Computed values

RhO2 (space group P42/mnm), -1.5% biaxial strain in the (110) plane; PBEsol+SOC; density of states within about 0.2 eV of the Fermi level: 0.576 states/eV per atom
hexagonal RuCu (space group P-6m2, No. 187), fixed RuIr cell; PBEsol; calculated band gap: 0.00 eV
tetragonal ordered Mg0.5Zn0.5O (space group P4/mmm, No. 123), biaxially strained by +1.6% in the (110) plane; LDA; volume: 9.6 Å³/atom
diamond (C), biaxially strained by +1.6% in the (001) plane; PET-OMat-S (machine-learned potential); energy relative to the unstrained cell: 9.457 meV/atom; mean in-plane stress, positive in tension: 16.45 GPa
rock-salt CsF (space group Fm-3m), at 6 GPa; GLLB-SC; mean electron effective mass: 0.56 m_e
wurtzite MgS (space group P6_3mc, No. 186); GW (G0W0 from PBE); calculated smallest direct gap: 5.076 eV
tetragonal SrPd2Ge2 (space group I4/mmm, No. 139); RPBE; density of states within about 0.2 eV of the Fermi level: 0.545 states/eV per atom
tetragonal Ga2AlAs2Sb (space group I-4m2, No. 119); PBEsol; lattice constant a: 4.123 Å; lattice constant c: 17.41 Å; density: 4.916 g/cm³; mean distance to the nearest neighbour: 2.501 Å
HfTiN (space group Pmn21); PBEsol; density: 9.803 g/cm³; mean distance to the nearest neighbour: 2.123 Å; lattice constant a: 3.119 Å; lattice constant b: 5.152 Å; lattice constant c: 5.067 Å; mean distance from the Hf site to its 3 nearest neighbours: 2.209 Å
Zr2TaC2N (space group P-3m1); PBEsol; formation energy: -1.24 eV/atom
vacancy-ordered double perovskite Rb2PtCl6 (space group Fm-3m, No. 225); PBEsol; formation energy: -1.31 eV/atom; vs measured: formation enthalpy -1245.6 kJ/mol (298 K)
rock-salt CaO (space group Fm-3m, No. 225), at a pressure of 15 GPa; PBE+D3(BJ); volume: 12.3 Å³/atom; vs measured: CaO (Fm-3m) at ambient pressure: volume 13.92 Å³/atom (300 K, diffraction)
cubic Rb2PdF6 (space group Fm-3m, No. 225); HSE06; calculated band gap: 4.53 eV
tetragonal ordered Zr0.5Hf0.5C (space group P4/mmm, No. 123), fixed ZrTaC2 cell; r2SCAN; resistivity from phonons at 300 K (in the basal plane): 13.19 μΩ cm; resistivity from phonons at 300 K (along c): 12.30 μΩ cm; electron-phonon coupling constant λ: 0.164; electrons' mean free path at 300 K: 29.58 nm
orthorhombic AlGaNAs (space group Pmm2, No. 25); PBEsol; density: 4.816 g/cm³; mean distance to the nearest neighbour: 2.091 Å; lattice constant a: 3.494 Å; lattice constant b: 3.624 Å; lattice constant c: 5.055 Å; mean distance from the Al site to its 2 nearest neighbours: 1.959 Å
trigonal PdTe2 (space group P-3m1, No. 164), biaxially strained by -1.2% in the (0001) plane; PET-MAD-S 1.6 (machine-learned potential); energy relative to the unstrained cell: 2.423 meV/atom; mean in-plane stress, positive in tension: -1.280 GPa